* body-centered cubic metallic lithium: HSE06 length of lattice vector a 3.458 Å [measured: a = 3.49 Å (bcc)]
* B1 rubidium chloride: PBEsol length of lattice vector a 6.545 Å [measured: a = 6.58 Å (rock-salt, 298 K)]
* Ba2SmInTe5 [#36]: LDA length of lattice vector a 4.491 Å, lattice parameter b 19.835 Å, unit cell dimension c 13.771 Å [measured: a = 4.535, b = 20.151, c = 14.086 Å (153 K, diffraction, on the paper's own axes)]
* CoPt3 [Pm-3m]: r2SCANh length of lattice vector a 3.873 Å [measured: a = 3.831 Å (Cu3Au (L1_2) type, ordered at 700 C)]